First-principles data

hybrid DFT (HSE06) predicts that rhombohedral RbYIn<sub>2</sub>F<sub>6</sub> in R3 (P = 1.5 GPa) (remark: without LO-TO splitting) has a top optical phonon of 455 cm-1.
DFT (PBEsol) predicts that Pd2Ag2Zn in I4/mmm has a bulk modulus of 149 GPa.
PET-OMat-S (machine-learned potential) predicts that Sn2Ge2S3Se in Cm (+1% biaxial strain in the (001) plane) has a volume of 24.6 Å³/atom.
DFT (r2SCAN) gives orthorhombic WMoIrCo in Pmmm a lattice constant a of 3.797 Å, a lattice constant b of 3.805 Å, a lattice constant c of 3.836 Å, a density of 15.91 g/cm³, a mean distance to the nearest neighbour of 2.688 Å and a shortest distance from Co to its first shell of neighbours of 2.688 Å.
DFT (r2SCAN) gives orthorhombic ordered Mo<sub>0.375</sub>W<sub>0.625</sub> in Pmm2 an electron-phonon coupling constant λ of 0.283 and an electrons' mean free path at 300 K of 10.12 nm.
MN15-L predicts that orthorhombic tungsten phosphide (+2% uniaxial deformation along [100]) has a density of states within about 0.2 eV of the Fermi level of 0.372 states/eV per atom.
hybrid DFT (HSE06) predicts that monoclinic Ta<sub>3</sub>Nb<sub>3</sub>As<sub>3</sub>Sb<sub>2</sub>P in C2 (biaxially strained by -2.25% in the (001) plane) has a calculated band gap of 0.00 eV.
DFT (PBEsol) gives hexagonal magnesium diboride (remark: doubtful) a resistivity from phonons at 300 K (in the basal plane) of 5.907 μΩ cm, a resistivity from phonons at 300 K (along c) of 5.588 μΩ cm and an electron-phonon coupling constant λ of 0.593. As measured, it has a resistivity of 16 μΩ cm (single crystal, 270 K, approximate), a resistivity of 9.6 μΩ cm (polycrystal, 300 K) and an electron–phonon coupling constant of 0.89 (polycrystal, 87.7% dense, by McMillan's formula, McMillan formula with Tc = 39 K).
DFT (r2SCAN) predicts that cubic TiAgNiAl in F-43m has a volume of 14.5 Å³/atom.
DFT-LDA gives tetragonal AgAlS<sub>2</sub> (silver aluminium sulfide) in P-4m2 a calculated band gap of 1.43 eV. In the lab, AgAlS2 (chalcopyrite, I-42d) shows a band gap of 3.13 eV.
DFT (r2SCAN) predicts that rhombohedral ScHfP<sub>2</sub> in R-3m has a density of states within about 0.2 eV of the Fermi level of 0.338 states/eV per atom, a mean Fermi velocity of 7.113 10⁵ m/s, a Drude plasma energy (mean over directions) of 5.555 eV, a Drude plasma energy (in the basal plane) of 5.647 eV, a Drude plasma energy (along c) of 5.365 eV and a resistivity times mean free path, ρλ (mean over directions) of 12.85 10⁻¹⁶ Ω m².
hybrid DFT (HSE06) predicts that monoclinic ScBiS<sub>2</sub> in C2/c (-1.6% uniaxial deformation along [010]) (remark: doubtful) has an energy relative to the unstrained cell of 1.802 meV/atom.